At the PET-MAD-S 1.6 (machine-learned potential) level, ZrS (zirconium monosulfide) (space group P4/nmm) (under biaxial strain of +2% in the (001) plane) shows an energy difference ΔE with respect to the unstrained lattice of 12.11 meV/atom and a ⟨σ∥⟩ (tension positive) of 4.747 GPa.

According to MACE-MPA-0 (machine-learned potential), Ca2LaNbO6 (space group R3) (under biaxial strain of +2% in the (0001) plane) has an atomic volume of 15.2 A^3/atom.

According to GGA-PBEsol, CGaLaTi2 (space group P4/mmm) has a K0 of 105 GPa.

According to GGA-PBEsol, HfPt4Ta (space group Pmmm) has a density of electronic states g(E) within roughly 0.2 eV on either side of the Fermi level of 0.310 states/eV per atom, a shear modulus (VRH average) of 80.68 GPa, an E_VRH of 218.2 GPa, a Hill-averaged Poisson ratio of 0.352, a longitudinal acoustic velocity (polycrystalline average) of 4.281 km/s and a speed of sound (shear waves, polycrystal) of 2.046 km/s.

At the HSE level, CaGaPt2Sr (space group C2) shows a computed E_gap of 0.00 eV.

According to PET-OMAD-S (machine-learned potential), Mo4InC2As (space group P-6m2) has an atomic volume of 13.8 A^3/atom.

At the MVS level, AuMgRbS2 (space group Cmme) shows a computed E_gap of 2.75 eV.

According to r²SCAN, PbSSeSr (space group P4/mmm) has a computed E_gap of 1.23 eV.

At the GAM level, Ag4Te4Ti (space group I-42m) (remark: doubtful) shows a static dielectric constant κ of 12.6.

At the r²SCAN level, SrMgAuSiGe (space group C2221) shows a ΔHf of -0.56 eV/atom.

At the GGA-PBEsol level, InSbSn (space group F-43m) (remark: doubtful) shows a density of electronic states g(E) within roughly 0.4 eV on either side of the Fermi level of 0.496 states/eV per atom.

According to r²SCAN, Al2AsP (space group P2_1/m) has a density of 2.962 g/cm^3, a mean nearest-neighbour distance of 2.369 Å, a lattice parameter along the a axis of 6.825 Å, a b of 3.941 Å, a c-axis length of 7.038 Å and a ∠(a, c) of the conventional cell of 108.8 degrees.

At the GGA-PBEsol level, GeHfO3 (space group R3m) shows a computed E_gap of 3.53 eV.

At the GGA-PBEsol level, CuGa2PSe2 (space group I-4m2) shows a K0 of 75 GPa.

At the LDA level, As3B4GaPSb (space group P1) (-1.6% uniaxial deformation along [100]) shows a computed minimum vertical band gap of 1.810 eV.

When Al2GaN3 (alloy, P63mc) is measured, the band gap is 4.87 eV (film, optical transmittance and reflectance). According to DD-r²SCANH, Al2GaN3 (space group P3m1) (under biaxial strain of +1% in the (0001) plane) has a computed minimum vertical band gap of 4.929 eV.

At the evGW0@r²SCAN level, Al2Se2S (space group Cm) (on the lattice of Ga2Se2S) shows a computed minimum vertical band gap of 3.688 eV.

According to AM05, CrGe2 (space group P6_222) has a computed minimum vertical band gap of 0.231 eV.

According to BLYP, Cu4Ti3 (space group I4/mmm) (under biaxial strain of +2% in the (001) plane) has a total magnetic moment per atom of 0.05 μB per atom.

According to r²SCAN+SOC, HfNb3Mo2N6 (space group P3m1) has a computed E_gap of 0.00 eV.

According to r²SCAN, CaF6HgZn (space group Imm2) has a min. optical phonon freq. at Γ (imag. as negative) of -49.50 cm-1, a ⟨ε∞⟩ of 2.711 and an isotropically averaged refractive index n(λ → ∞) of 1.646.

At the GGA-PBEsol level, AlW3 (space group P4/mmm) (remark: without LO-TO splitting) shows an ω_max(Γ) of 345 cm-1.

At the PET-OMAD-S (machine-learned potential) level, Pt2CuGa (space group I4/mmm) shows a K0 of 199 GPa.

At the r²SCAN level, N2SiSr (space group I-42d) shows a min. optical phonon freq. at Γ (imag. as negative) of 142.0 cm-1.

In experiments on unstrained CuInO2 (R-3m), the volume is 13.60 Å³/atom (diffraction). At the MACE-MPA-0 (machine-learned potential) level, 3R-copper indium oxide (-0.75% uniaxial deformation along [11-20]) shows an atomic volume of 14.4 A^3/atom.

According to r²SCAN, Li4Mg3ZnAs4 (space group P-43m) has an average κL at 300 K of 5.591 W/(m K) and a direction-averaged lattice contribution to the thermal conductivity at 300 K with every element isotopically pure of 5.736 W/(m K).

According to r²SCAN, Ca2Mg6Sb6Sr (space group P-31m) has a density of 3.961 g/cm^3, a mean nearest-neighbour distance of 2.931 Å, a lattice parameter along the a axis of 8.112 Å, a c-axis length of 7.680 Å, an average distance between Ca and its 6 nearest neighbours of 3.307 Å and an average distance between Sr and its 6 nearest neighbours of 3.343 Å.

According to r²SCAN, Ba2LaO6Ta (space group C2/m) has an atomic volume of 16.2 A^3/atom.

At the GGA-PBEsol level, MnTe (manganese monotelluride) (space group Cmc2_1) (+2.4% biaxial (100) strain at constant perpendicular cell length) shows a mean nearest-neighbour distance of 2.694 Å, a minimum first-shell coordination distance d_min of Te of 2.694 Å and a maximum distance from Te to its first-shell neighbors of 2.711 Å.

According to DD-RSH-CAM, Ca3In2O6 (space group I4/mmm) has a computed minimum vertical band gap of 4.713 eV.

At the GGA-PBEsol level, Be3Se4Zn (space group P-43m) (under an applied pressure of 4 GPa) shows an atomic volume of 17.4 A^3/atom.

According to HSE, Be5Ti (space group P6/mmm) has a computed E_gap of 0.00 eV.